Formula & Symmetry & Case & Theory & Volume [Å³/atom] & expt. \\
\hline
orthorhombic Ba3Ge2Si2 & Immm & - & r²SCAN & 29.3 & - \\
cubic PtTi & P2_13 & - & PET-OMAD-S (machine-learned potential) & 15.6 & PtTi (Pm-3m): volume = 16.26 Å³/atom (diffraction) \\
monoclinic Y2TaNbO8 & P2 & - & MACE-MPA-0+D3(BJ) (machine-learned potential) & 12.5 & - \\
MoCo4Al5 & P4/mmm & - & r²SCAN & 12.0 & - \\
orthorhombic SnSi2 & Pmna & +3% uniaxial strain parallel to [010] & r²SCAN & 24.4 & - \\
monoclinic C2H9N4O4P & Cc & - & MACE-MPA-0+D3(BJ) (machine-learned potential) & 9.5 & volume = 9.31 Å³/atom (293 K, diffraction) \\
monoclinic ZrSnS2Se2 & C2/m & - & rVV10 & 25.3 & - \\
NpN & P63mc & - & GGA-PBEsol & 17.5 & - \\
tetragonal Nb9AsO25 & P4/n & - & PET-MAD-S 1.6 (machine-learned potential) & 13.5 & - \\
TiAg2Al & P4/mmm & - & HISS & 16.9 & - \\
La5As4Sb & R-3m & - & r²SCAN & 30.8 & - \\
cubic Pb2SnTiO6 & Fm-3m & +1.5% (001) biaxial strain & GGA-PBEsol & 13.0 & - \\
tetragonal LaGa6Al & P4/mmm & +1% uniaxial strain parallel to [110] & GGA-PBEsol & 19.8 & - \\
tetragonal CuSnSb2 & I-42d & -0.75% (001) biaxial strain & SevenNet-l3i5 (machine-learned potential) & 29.8 & - \\
Mg2Cu2Ga3 & C2/m & - & GGA-PBEsol & 16.0 & - \\
tetragonal TiMoCo3Pt3 & P-4m2 & -2.25% (001) biaxial strain & GGA-PBEsol & 12.9 & - \\